## MnZnTe₂ (P-4m2), neutral manganese vacancy, 32-atom cell
DFT (PBEsol) results
calculated width of the largest electronic gap close to EF: 0.355 eV
calculated energy gap between occupied and unoccupied states: 0.000 eV
expt.: undoped MnZnTe2 (alloy, F-43m): optical gap = 2.0 eV (UV-vis-NIR absorption edge)

## Nb₂Mo₃ (I4/mmm), (110) face, 9.0 Å film
r2SCAN meta-GGA results
density of states within about 0.2 eV of the Fermi energy: 0.722 states/eV per atom